Calculated properties

| Compound | Symmetry | System | Method | Remark | Result | experiment |
|---|---|---|---|---|---|---|
| In$_{3}$Rh | Pnma | - | DFT (PBEsol) | - | E$_{f}$ -0.3 eV atom⁻¹ | - |
| Al$_{2}$BaO$_{6}$Sn | P4/mmm | - | DFT (r2SCAN) | doubtful: the average over energy may be far from the value at the Fermi level itself, and can even change the other way | near-Fermi-level density of states (DOS, window half-width ≈ 0.2 eV) 0.131 states/eV per atom | - |
| Be$_{3}$Hg$_{2}$S$_{3}$Te$_{2}$ | I-4m2 | - | DFT (PBEsol) | doubtful: the gap is so narrow that the bands may be crossed or inverted | calculated bandgap energy 0.1 eV | - |
| AlNi$_{12}$Si$_{3}$ | P4/mmm | - | WC | - | near-Fermi-level density of states (DOS, window half-width ≈ 0.4 eV) 0.802 states/eV per atom | - |
| BiN$_{2}$U$_{2}$ | I4/mmm | - | DFT (r2SCAN) | - | near-Fermi-level density of states (DOS, window half-width ≈ 0.2 eV) 1.003 states/eV per atom; spin polarisation of the electronic states near the Fermi level 78.55 %; largest on-site spin moment 1.388 Bohr magnetons | - |
| GdKSe$_{2}$ | R-3m | - | hybrid DFT (HSE06) | - | volume per atom 30 A^3/atom | - |
| RuNi3 | Pm-3m | - | PBEsol+DMFT | - | largest lasting magnetic moment of any d shell in the paramagnetic regime 0.459 Bohr magnetons; largest equal-time local magnetic moment of any d shell 1.585 Bohr magnetons; quasiparticle mass enhancement 1.642 | - |
| CNb$_{2}$ | P-3m1 | - | MS-PBEl | - | calculated bandgap energy 0.0 eV | NbC0.5 (alloy, orthorhombic): band gap = 0 eV (a metal, no gap) |
| S$_{3}$Se$_{4}$Sn$_{3}$Zn$_{4}$ | R3m | - | DFT (PBEsol) | - | volume per atom 23 A^3/atom | - |
| Ag$_{3}$BrI$_{2}$ | Imm2 | - | B3PW91 | - | calculated bandgap energy 2.7 eV | - |
| Cd$_{2}$Hg$_{4}$SeTe$_{5}$ | Cm | - | Stillinger-Weber (force field) | - | lowest optical-branch frequency at the BZ center (negative for an imaginary mode) 38.93 cm⁻¹ | - |
| FeNaP | P4/nmm | - | PBEsol+DMFT | - | largest lasting magnetic moment of any d shell in the paramagnetic regime 0.228 Bohr magnetons; largest equal-time local magnetic moment of any d shell 1.718 Bohr magnetons; quasiparticle mass enhancement 1.384 | - |
| PdPtAuZn | I4/mmm | - | DFT (PBEsol) | - | near-Fermi-level density of states (DOS, window half-width ≈ 0.2 eV) 0.367 states/eV per atom; G$_{H}$ 47.85 GPa; modulus of elasticity (Hill average) 132.7 GPa; elastic stiffness c11 257.9 GPa; elastic stiffness c12 138.0 GPa; elastic stiffness c13 188.6 GPa | - |
| Sb2TeO6 | Aea2 | - | SCAN | - | m$_{e}$* 0.50 m_0 | - |
| LiTaSe3 | R3c | - | DFT (PBEsol) | - | elastic stiffness c13 37.92 GPa; elastic stiffness c33 94.99 GPa; elastic stiffness c44 14.69 GPa; ν$_{H}$ 0.322; polycrystalline longitudinal elastic wave velocity v$_{l}$ 3.490 km s⁻¹; transverse sound velocity v$_{t}$ of the polycrystalline aggregate 1.789 km s⁻¹ | - |
| double perovskite IrLa$_{2}$O$_{6}$Zn | - | - | DFT (r2SCAN) | - | volume per atom 13 A^3/atom | - |
| BGeSi$_{2}$ | C2/m | same cell size and shape as Si$_{2}$CGe | BLYP | - | mean Fermi velocity ⟨v$_{F}$⟩ 7.546 10⁵ m/s | - |
| BN | F-43m | under +2.4% shear between [110] and [001] | hybrid DFT (HSE06) | - | calculated minimum direct band gap 10.20 eV; median photon energy hν for optical transitions 14.39 eV; ΔE vs. the undeformed cell 5.043 meV per atom; σ$_{shear}$ 11.58 GPa | BN (hexagonal (layered), P63/mmc): smallest direct gap = 6.42 eV (film, 300 K, photocurrent excitation spectroscopy) |
| Zr2N2O | I4/mmm | +3% biaxial strain in the (100) plane | hybrid DFT (HSE06) | - | calculated bandgap energy 3.0 eV | - |
| C$_{2}$N$_{5}$Nb$_{7}$ | Immm | - | SCAN+rVV10 | - | near-Fermi-level density of states (DOS, window half-width ≈ 0.4 eV) 0.412 states/eV per atom | - |
| ordered Cd$_{0.8}$Mg$_{0.2}$S$_{0.2}$Te$_{0.8}$ | Cm | - | PET-OMAD-S (machine-learned potential) | - | G$_{H}$ 13.92 GPa; modulus of elasticity (Hill average) 37.57 GPa; ν$_{H}$ 0.349; polycrystalline longitudinal elastic wave velocity v$_{l}$ 3.367 km s⁻¹; transverse sound velocity v$_{t}$ of the polycrystalline aggregate 1.620 km s⁻¹; Debye temperature (elastic) 171.1 K | - |
| Hf$_{3}$N$_{8}$Si$_{3}$ | C2 | - | AM05 | doubtful: it includes the strain energy of another functional's geometry | E$_{f}$ -1.4 eV atom⁻¹ | - |
| AcInOTe$_{2}$ | P4/nmm | - | MACE-MPA-0 (machine-learned potential) | - | E$_{f}$ -1.7 eV atom⁻¹ | - |
| O$_{2}$PbV | R-3m | ferromagnetic alignment | DFT (LDA) | - | calculated bandgap energy 0.0 eV | - |